We ran MACE-MPA-0 (machine-learned potential) on cubic perovskite CsHgCl3 and found that its lowest optical-branch frequency at the BZ center (negative for an imaginary mode) is 37.18 cm^-1.
When unstrained BiSe (Fm-3m) is measured, the volume is 26.87 Å³/atom (diffraction). When nevskite (BiSe) (+1% biaxial strain in the (0001) plane) is calculated with GFN1-xTB (tight binding), the average volume per atom is 26.8 A^3/atom.